Computed values

LaSbTe(1 0 0) (P4/nmm), d_slab = 8.7 Å | GGA-PBEsol | ionization potential 4.36 eV
Hf₃TiN₄ (Pm3̄m) | SevenNet-l3i5 (machine-learned potential) | volume 11.2 Å3/atom
TiNbC₂ (P2/m) | r²SCAN | volume 10.7 Å3/atom
LuCoGa₅ (P4/mmm), Al atom occupying a Ga lattice site (3-fold site), substituted fraction x = 1/20 | GGA-PBE | cell parameter a 4.186 angstrom | cell length c 6.760 angstrom | mean dopant–neighbour distance over the 3 closest atoms 2.486 angstrom | relative change in mean atomic volume -0.133 %
MoSeTe (P63mc) | PBE+D3(BJ) (remark: doubtful) | ⟨ε∞⟩ 16.55 | orientationally averaged refractive index in the long-wavelength limit 4.069
niobium diphosphide(1 0 0) (C2/m), d_slab = 15.4 Å | LDA | work function 4.00 eV
AlB₃P₄ (P4̄3m) | GGA-PBEsol | arithmetic mean of the Voigt and Reuss shear moduli 101.8 GPa | VRH-averaged elastic modulus E 244.5 GPa | elastic tensor component C11 244.8 GPa | elastic tensor component C12 81.87 GPa | elastic tensor component C44 118.2 GPa
Ge₃Si₃N₈ (Pm), neutral missing Ge atom (site 1 of 3), supercell size: 28 atoms | LDA (remark: doubtful) | total magnetic moment per cell 3.963 μB | largest atomic spin magnetic moment 0.360 μB
GeCSi4 (P-1) | PET-OMAD-S (machine-learned potential) | formation energy from the elements 0.10 eV per atom
Mg2CdZnO4 (R3m), (11-20) surface, 6.2 Å film | vdW-DF | calculated band-gap energy 1.10 eV
CoAl₆ (Immm) | GGA-PBE | softest optical mode frequency at q = 0 (negative if unstable) 93.06 cm⁻¹
magnesium metasilicate, (001) slab, ~7 Å thick, outermost O replaced by Se | WC | calculated band-gap energy 0.97 eV
rock-salt tin monoselenide, neutral Se antisite on the Sn site, supercell size: 32 atoms | LAK | calculated energy gap between occupied and unoccupied states 0.000 eV
SnMoSe₂S₂ (Pm) | r²SCAN+rVV10 (remark: doubtful: it includes the strain energy of another functional's geometry) | energy relative to the composition-weighted average of SnMoSe₄ and SnMoS₄ in their P21/m forms 4.082 meV per atom
ReSTe (I4̄m2), neutral missing Te atom, supercell size: 24 atoms, reference: pure elements | r²SCAN (remark: doubtful: it includes the strain energy of another functional's geometry) | E_f 2.45 eV
K4ZnP2 (R-3m), neutral Zn vacancy, 28-atom cell | GGA-PBE | avg. 1NN radial relaxation around the defect (+ outward, − inward) -0.101 angstrom | maximum host-atom displacement Δr_max 0.147 angstrom
ScSbSe2Te (R3m), sheet, 1 layer | PBE+D3(BJ) | cleavage energy 0.49 J/m^2
TiSnSi₂O₈ (P3m1) | GGA-PBEsol | theoretical density 2.264 g cm⁻³ | average nearest-neighbor distance 1.667 angstrom | cell parameter a 5.665 angstrom | cell length c 9.253 angstrom | average distance d_avg from Si to the 4 nearest atoms 1.617 angstrom | average distance d_avg from Sn to the 4 nearest atoms 1.903 angstrom
AlInO₃(101̄0) (P6₃/mmc), d_slab = 8.5 Å | GGA-PBE | ionization potential 5.83 eV
NiTi2 (Fm-3m) | RPBE | mean density of states in a window of roughly ±0.4 eV centred on EF 1.536 states/eV per atom
MgBi₂TiO₆ (R3), neutral Ti antisite on the Bi site (site 2 of 2), supercell size: 30 atoms | LDA | avg. 1NN radial relaxation around the defect (+ outward, − inward) -0.275 angstrom | maximum host-atom displacement Δr_max 0.478 angstrom
HfSn₂S₄Se₂, neutral missing Sn atom (next to 3 S and 3 Se) in a sheet, supercell size: 27 atoms | HSE06 (remark: doubtful) | ionization potential 6.54 eV
Fe₂CoNi (Cmcm) | PET-OMat-S (machine-learned potential) | volume 11.4 Å3/atom
cobalt monoboride(1 0 0) (Pnma), d_slab = 7.6 Å | LDA | mean density of states in a window of roughly ±0.2 eV centred on EF 0.670 states/eV per atom
InGa₂Al₃P₆ (Cm) | GGA-PBEsol | volume 21.1 Å3/atom
MnGa₄ (Im3̄m) | GGA-PBE | mean density of states in a window of roughly ±0.4 eV centred on EF 0.344 states/eV per atom | largest atomic spin magnetic moment 1.098 μB; vs experimental value: ordered moment 0.8 μB (cubic PtHg4 type, for Mn, 1.5 K, neutron powder diffraction)
bixbyite indium(III) oxide, neutral missing In atom (site 1 of 2), in the indium-rich limit, using a cell of 40 atoms | MACE-MPA-0 (machine-learned potential) | E_f 7.61 eV
TaNbCN (Pm) | AM05 | mean density of states in a window of roughly ±0.4 eV centred on EF 0.508 states/eV per atom
ZrCoH3 (Cmcm), (100) surface, 5.3 Å film | GGA-PBE (remark: doubtful: it includes the strain energy of another functional's geometry) | surface energy per unit area 1.83 J/m^2
Cd2ZnTe3 (P3m1), (11-20) surface, 9.1 Å film | GGA-PBE | surface energy per unit area 0.18 J/m^2
Sn₂Ge₃Se₃Te₂ (Cm), neutral missing Ge atom (site 1 of 3), supercell size: 30 atoms, reference: pure elements | GGA-PBEsol | E_f 0.50 eV
LiBSe₂(112̄0) (P3m1), d_slab = 3.5 Å | GGA-PBE | ionization potential 5.60 eV